* 1T-NbS2: HSE06+D3(BJ) DOS within ~0.4 eV of EF 0.462 states/eV per atom
* Rb2PtC4N4 (Imma, no. 74), substitutional P impurity at the N site (2-fold site), site fraction 1/16: PBEsol d_avg (doped site to nearest atom) 1.574 Å, change in average atomic volume 11.11 %
* ordered AgTe0.5S0.5 (Cmc2_1, no. 36), neutral vacancy on the Ag sublattice (next to 2 S), 32 atoms/cell: r²SCAN max. displacement of host atoms 0.111 Å
* ordered Hf0.25Zr0.75Sb0.5As0.5 (P3m1, no. 156), substitutional Ge impurity at the As site (next to 6 Zr), site fraction 1/8: PBEsol ΔE_sub 0.85 eV
* (100)-oriented MgAuZn2 surface (I4/mmm, no. 139), 8.1 Å thick film: HSE06 (remark: doubtful) DOS within ~0.2 eV of EF 0.273 states/eV per atom
* (11-20)-oriented CoCu2Al3 surface (P3m1, no. 156), 6.8 Å thick film: r²SCAN+rVV10 (remark: doubtful: it includes the strain energy of another functional's geometry) surface energy per unit area 1.67 J/m²
* ZrMnPt2 (I4/mmm, no. 139), substitutional Al impurity at the Pt site, site fraction 1/16: r²SCAN ΔE_sub 1.14 eV
* ZrAuInSn (Pmmm, no. 47): r²SCAN lattice parameter along the a axis 4.165 Å, b-axis length 4.368 Å, c lattice constant 4.584 Å
* (001)-oriented Cs2ZrCl4Br2 surface (C2/m, no. 12), 12.2 Å thick film: r²SCAN surface energy per unit area 0.06 J/m²
* LaP2 (Cc, no. 9), substitutional Sr impurity at the La site (site 3 of 4), site fraction 1/8: HSE06 computed largest spacing between adjacent energy levels near the Fermi level 0.915 eV, computed occupied-unoccupied gap 0.000 eV
* SrMgZn (P-6m2, no. 187): r²SCAN lattice parameter along the a axis 4.844 Å, c lattice constant 4.326 Å
* (110)-oriented Ti3FeIr2 surface (P4/mmm, no. 123), 8.2 Å thick film: r²SCAN (remark: doubtful) ⟨dNN⟩ 2.566 Å, vertical distance between the film's topmost and bottommost nuclei 6.888 Å, shortest interatomic distance 2.491 Å
* LaIrAl3 (I4mm, no. 107): BLYP DOS within ~0.2 eV of EF 0.612 states/eV per atom
* ordered Ga0.5Al1.5NP (Cm, no. 8), substitutional C impurity at the N site (next to 3 Al and 1 Ga), site fraction 1/8: r²SCAN lattice parameter along the a axis 13.15 Å, b-axis length 3.436 Å, c lattice constant 5.952 Å, mean dopant-site bond length (CN = 4) 2.004 Å, change in average atomic volume -0.074 %
* Ba2AuIn4Ge3 (C222, no. 21), substitutional Bi impurity at the Ge site (4-fold site), site fraction 1/9: r²SCAN+SOC DOS within ~0.4 eV of EF 0.362 states/eV per atom
* Sr4AgPtPd6Al8 (I-42m, no. 121): PBEsol DOS within ~0.4 eV of EF 0.512 states/eV per atom, excess enthalpy over a mechanical mixture of P-4m2 Sr2PtPd3Al4 and P-4m2 Sr2AgPd3Al4 -0.315 meV per atom
* Ta2RhAl3 (P6_3/mmc, no. 194): r²SCAN+SOC DOS within ~0.4 eV of EF 0.549 states/eV per atom
* Cd6S5Se (Cm, no. 8): PBEsol electron effective mass 0.11 m0
* NiRe2O8 (P-3m1, no. 164): r²SCAN+rVV10 max. atomic spin moment ms 1.707 μB
* NaIrS2 (P-3m1), (10-10) surface, 6.3 Å film: r²SCAN IP 5.07 eV
* Ni4CuIn (F-43m, no. 216), substitutional Zn impurity at the Ni site, site fraction 1/16: OFR2 (remark: not the ground state; doubtful) DOS within ~0.4 eV of EF 0.990 states/eV per atom
* LiBa4Ta3O12 (Im-3m), neutral Ta vacancy, 40-atom cell: HISS computed occupied-unoccupied gap 0.036 eV, total spin moment per cell 5 μB, max. atomic spin moment ms 0.899 μB
* (0001)-oriented Pd surface (R-3m, no. 166), 4.5 Å thick film: rVV10 workfunction 5.48 eV; vs measured: Pd (Fm-3m): work function = 4.98 eV (mean value over faces)
* TiNbCo4Al2 (P-4m2), Ta substituting for Nb, 1 in 4: PET-OMat-S (machine-learned potential) ΔE_sub -0.18 eV
* BaSrTiRuO6 (F-43m): r²SCAN spin polarization around the Fermi energy -97.51 %, GH 104.9 GPa, isotropic Young's modulus in the Voigt–Reuss–Hill (VRH) scheme 265.2 GPa, max. atomic spin moment ms 1.249 μB, isotropic Poisson ratio (VRH) 0.265, polycrystalline longitudinal sound velocity 7.217 km s⁻¹
* Ra2ZrSnO6 (Fm-3m, no. 225), neutral Ra-on-Zr antisite defect, 40 atoms/cell: r²SCAN total spin moment per cell 2 μB, max. atomic spin moment ms 0.265 μB
* LiNi2Si, (110) film, about 10 Å thick, with Cd for the outermost Li: rMS-RPBEl workfunction 4.15 eV
* (110)-oriented BaYAg2 surface (P4/mmm, no. 123), 8.0 Å thick film: MS-PBEl workfunction 2.46 eV
* La3MnGaS7 (P6_3, no. 173): B1WC (remark: not the ground state) computed bandgap 2.50 eV
* Co2AsTe2 (P6_3/mmc, no. 194), two-dimensional (2D) nanosheet, 2-layer: PBEsol+DMFT computed bandgap 0.00 eV
* MoNiP (P-62m, no. 189): BEEF-vdW atomic volume 12.4 A^3/atom; vs measured: volume = 12.24 Å³/atom (diffraction)
* Cs3CdCl5 (I4/mcm, no. 140), neutral vacancy on the Cs sublattice (8-fold site), 36 atoms/cell: AM05 (remark: doubtful: the moment doesn't fit the electron count, so bands are partly filled on this k-mesh) total spin moment per cell 0.680 μB, max. atomic spin moment ms 0.282 μB